Simulation summary

| Compound | Space group | System | observed | Method | Remark | Result |
|---|---|---|---|---|---|---|
| N6 Ti5 Zr1 | C2/m | - | - | PET-OMat-S (machine-learned potential) | - | volume 10.1 Å³/atom |
| Al12 Nb1 Ta2 W1 | Pmmm | at a pressure of 20 GPa | - | PBEsol | - | longest distance from W to its first shell of neighbours 2.739 Å; change in volume -10.71 % |
| Ca1 Cd2 O4 Zn1 | P1 | - | - | PBE | - | formation energy -1.56 eV/atom |
| MgTe | Fm-3m | started as rocksalt | - | LDA | - | bulk modulus 53 GPa |
| Rh3 Si2 | P-3m1 | ε_biax = +3% in the (10-10) plane, all other strains zero | - | PBE | - | density of states within about 0.2 eV of the Fermi level 0.271 states/eV per atom |
| C1 Si9 | R3m | - | - | MACE-MPA-0 (machine-learned potential) | - | lowest optical phonon at the zone centre (negative if imaginary) 78.25 cm⁻¹ |
| Fe1 Mo2 | P-3m1 | P-3m1-ordered, unlike-pair fraction 67% | - | PBEsol | - | net magnetic moment 0.65 μB/atom |
| N5 Ti3 Zr2 | Immm | - | - | LDA | doubtful: it includes the strain energy of another functional's geometry | formation energy -2.13 eV/atom |
| Mg8 S4 Se1 Te3 | P3m1 | - | - | PET-OMat-S (machine-learned potential) | - | formation energy -1.15 eV/atom |
| As2 Co4 Sm3 Sn2 | Immm | - | - | PBE | - | lattice constant a 4.335 Å; lattice constant b 6.843 Å; lattice constant c 14.01 Å |
| rocksalt VC | Fm-3m | constrained to the VN lattice | unstrained VC (Fm-3m): shear modulus 157 GPa (298 K), Young's modulus 422 GPa | PBE | - | density of states within about 0.2 eV of the Fermi level 0.549 states/eV per atom; mean Fermi velocity 4.758 10⁵ m/s; shear modulus (Hill average) 231.3 GPa; Young's modulus (Hill average) 566.5 GPa; elastic constant C11 726.7 GPa; elastic constant C12 150.5 GPa |
| B20 CoSi | - | at a pressure of 12 GPa | CoSi (P213) at ambient pressure: melting point 1728 K | r2SCAN | - | melting point 2307 K |
| Al1 Cu2 Pt1 | C2/m | -2% axial strain in the [100] direction | - | PBE | - | volume 13.5 Å³/atom |
| Ga1 N4 Sc1 Y2 | R-3m | - | - | vdW-DF-cx | - | calculated band gap 0.60 eV |
| InGaSe2 | P-6m2 | - | - | PBE+D3(BJ) | - | volume 26.7 Å³/atom |
| Ba2LaMn3O7 | Pmmm | - | - | PBE+U | - | lattice constant a 4.007 Å; lattice constant b 4.138 Å; lattice constant c 11.97 Å |
| Fe1 Sn2 | P4/mmm | - | - | PBEsol | - | net magnetic moment 0.54 μB/atom |
| Al4 Ni3 | R-3m | under +6.75% shear between [0001] and [1-100] | - | PBEsol | - | calculated band gap 0.00 eV |
| Al2 Ni1 Ti1 | Pmc21 | constrained to the TiPtAl2 lattice | - | LDA | - | density of states within about 0.2 eV of the Fermi level 0.813 states/eV per atom |
| Mn2NF2Cl | Pmmm | - | - | SevenNet-0 (machine-learned potential) | not the ground state; without LO-TO splitting | highest zone-center phonon frequency 435 cm-1 |
| Al1 N2 Sc1 | P3m1 | constrained to the GaAlN2 lattice | - | PBE | - | static dielectric constant 10.4 |
| SiGe2C | P3m1 | - | - | MACE-MPA-0 (machine-learned potential) | doubtful: it includes the strain energy of another functional's geometry | formation energy 0.54 eV/atom |
| InAl3B4N8 | Pmm2 | - | - | PBE+D3(BJ) | - | volume 11.1 Å³/atom |
| Cd1 Cu1 O4 Zn2 | Amm2 | - | - | WC | doubtful: it includes the strain energy of another functional's geometry | formation energy -1.11 eV/atom |